Calculated properties

| formula | symmetry | system | measured | theory | remark | result |
|---|---|---|---|---|---|---|
| B$_{2}$S$_{2}$Te | I4$_{1}$md | -3.6% [110] uniaxial strain, lateral dimensions fixed | - | GGA-PBE | - | strain energy 10.37 meV atom⁻¹; uniaxial stress (tension positive) -5.582 GPa |
| 3R-MoS$_{2}$ | - | (0001) in-plane biaxial strain of -1.5% | unstrained MoS2 (P63/mmc): highest zone-centre phonon = 470 cm⁻¹ (300 K, infrared reflectivity) | PBE+D3(BJ) | without LO-TO splitting | highest phonon wavenumber at q = 0 (without LO–TO splitting) 470 1/cm |
| MgHfTa$_{2}$O$_{8}$ | P2 | - | - | DFT-LDA | doubtful | effective mass of electrons 1.30 m_0 |
| ordered Ga$_{0.5}$Al$_{0.5}$Bi | P$\bar{4}$m2 | - | - | LAK | - | volume 34.7 Å^3/atom |
| ScTaInC | P-6m2 | P-6m2 order with 0% unlike pairs | - | SCAN | - | DOS within ~0.4 eV of E$_{F}$ 0.399 states/eV per atom |
| Hg$_{2}$CrGe$_{2}$ | Imm2 | - | - | PET-OMat-S (machine-learned potential) | - | volume 22.9 Å^3/atom |
| IrCuAl | F$\bar{4}$3m | - | - | MS2 | - | E$_{form}$ 0.07 eV/atom |
| paraelectric LiTaO$_{3}$ | - | pressurized to 8 GPa | - | GGA-PBEsol | - | volume strain ε$_{V}$ -4.385 % |
| In$_{3}$AlGa$_{2}$P$_{6}$ | P31m | - | - | GGA-PBE | without LO-TO splitting | highest phonon wavenumber at q = 0 (without LO–TO splitting) 398 1/cm |
| L10 NiPt | - | non-spin-polarized | - | GGA-PBEsol | - | unit-cell edge length a 2.680 Å; cell length c 3.546 Å; density 16.54 g/cm³; mean distance to the closest neighbouring atom 2.595 Å |
| gamma-CuBr | F$\bar{4}$3m | +3% biaxial strain parallel to (001), zero out-of-plane strain | unstrained CuBr (F-43m): optical gap = 2.97 eV (the lowest exciton, extrapolated to 0 K) | DFT-LDA | - | calculated bandgap 0.25 eV |
| MoSe2 | - | sheet, -3% biaxial strain in its plane | - | GGA-PBEsol | - | ionization potential 5.23 eV |